Computed values

[HSE06] Mg₄CuGa (I422), P = 2 GPa: density of states within about 0.2 eV of the Fermi energy = 0.318 states/eV per atom
[HSE06] Cs₃KF₄ (R3m): calculated minimum vertical band gap = 6.964 eV, hole eff. mass (directional harmonic avg.) = 1.854 m₀
[EAM (force field)] Pt2Al (Pnma), +2.4% biaxial strain in the (010) plane (remark: doubtful: it relaxed to a cell whose proportions differ from the given one's by over 8%): strain-induced change in total energy = 9.773 meV per atom, mean in-plane stress σ∥ (positive = tensile) = 3.958 GPa
[PBEsol] SrZn₂Sb₂ (P-3m1), uniaxial ε_[1-100] = +2.4%, ε⊥ = 0: density of states within about 0.2 eV of the Fermi energy = 0.054 states/eV per atom, strain-induced change in total energy = 4.089 meV per atom, σ (uniaxial, tension positive) = 2.165 GPa
[PBEsol] NaZn₂AlSe₄ (I-42m): mass per unit volume = 4.245 g cm⁻³, average nearest-neighbor distance = 2.455 angstrom, a-axis length = 5.962 angstrom, c = 10.93 angstrom, average distance from the Zn site to its 4 nearest neighbors = 2.476 angstrom
[HSE06] CuGaSTe (Cc): cell volume per atom = 23.0 A^3/atom
[HSE06] In2Ga3AlAs6 (P1): calculated Eg = 1.14 eV
[revTPSS] C24H14N2O2Te2 (P21/c) (remark: doubtful): hole eff. mass (directional harmonic avg.) = 4.471 m₀
[r2SCAN] CaY₂ZrO₆ (R3), [0001]–[11-20] shear strain: +2.25%: strain-induced change in total energy = 1.451 meV per atom, shear stress τ = 1.465 GPa
[PBEsol] TlGeTe₃ (P2₁/m), P = 2 GPa (remark: doubtful: the cells may differ in a second way, such as a distortion that only some of them made, so their differences needn't come from the stated change): density of states within about 0.2 eV of the Fermi energy = 0.370 states/eV per atom
[GFN1-xTB (tight binding)] WZ InP, biaxially strained by -1.6% in the (10-10) plane: cell volume per atom = 26.3 A^3/atom; vs lab value: unstrained InP (F-43m): volume = 25.27 Å³/atom (diffraction)
[optPBE-vdW] Mg₄Pd₃Cu (Cmmm): density of states within about 0.4 eV of the Fermi energy = 0.352 states/eV per atom